Within DFT (r2SCAN), AgAlTe<sub>2</sub>O<sub>8</sub> [P2/c, monoclinic] (on the lattice of AgAlW2O8) is found to have a mean distance to the nearest neighbour of 1.904 Å and a mean distance from the Te site to its 6 nearest neighbours of 1.971 Å.
Within DFT (PBEsol), Bi2O2Se [I4/mmm] is found to have a volume of 18.2 Å³/atom. In the lab, it shows a volume of 18.49 Å³/atom (diffraction).
Within DFT (PBEsol), SnV<sub>4</sub>Ge<sub>5</sub> [Imm2, orthorhombic] is found to have a computed band gap of 0.00 eV.
TiSi3O8 [Cmmm] was studied in PET-OMAD-S (machine-learned potential), where its volume equals 8.5 Å³/atom.
W2MoO9 [Cmmm] (+1.6% biaxial strain in the (001) plane, other dimensions held) was studied in DFT (PBEsol), where its energy relative to the unstrained cell equals 10.18 meV/atom and its mean in-plane stress, positive in tension equals 6.980 GPa.
Y<sub>2</sub>InN<sub>3</sub> [P-3m1, trigonal] was studied in DFT-LDA (remark: doubtful), where its hole mass (harmonic mean over directions) equals 0.544 m_e.
Within SevenNet-l3i5 (machine-learned potential), Fe<sub>2</sub>AuGa [Fm-3m, cubic] (remark: without LO-TO splitting) is found to have a highest zone-center phonon frequency of 195 cm-1.
Within DFT (PBE), TaVMo [P3m1] is found to have a volume of 15.9 Å³/atom.
CsCl-type SbIn [Pm-3m, cubic] was studied in MACE-MPA-0 (machine-learned potential), where its elastic constant C11 equals 33.06 GPa, its elastic constant C12 equals 47.61 GPa and its elastic constant C44 equals 6.67 GPa.
Within DFT (PBE), manganese aluminate spinel [Fd-3m, cubic] (remark: not the ground state) is found to have a net magnetic moment of 0.71 μB/atom.
Mg4ZnO5 [C2/m] was studied in DFT (PBEsol), where its formation energy equals -2.58 eV/atom.
Within DFT (PBE), TaNbW<sub>2</sub>C<sub>4</sub> [P2/m, monoclinic] (+1% biaxial strain in the (100) plane) is found to have a density of states within about 0.2 eV of the Fermi level of 0.425 states/eV per atom, an energy relative to the unstrained cell of 3.714 meV/atom and a mean in-plane stress, positive in tension of 5.555 GPa.
GaAlP2 [R3m] (+1.2% biaxial strain in the (0001) plane) was studied in PET-OMAD-S (machine-learned potential), where its energy relative to the unstrained cell equals 3.154 meV/atom and its mean in-plane stress, positive in tension equals 2.048 GPa.
Within SevenNet-0 (machine-learned potential), CdZnTe<sub>2</sub> [P-4m2, tetragonal] (-3% biaxial strain in the (001) plane) is found to have an energy relative to the unstrained cell of 6.546 meV/atom and a mean in-plane stress, positive in tension of -1.123 GPa.
InGaAlP3 [Cm] (-4.5% uniaxial strain along [010], other dimensions held) was studied in DFT (PBE), where its mean electron effective mass equals 0.34 m_e.
A free-standing 2D crystal of Pb<sub>2</sub>SSe was studied in WC (remark: doubtful; without LO-TO splitting), where its highest zone-center phonon frequency equals 244 cm-1.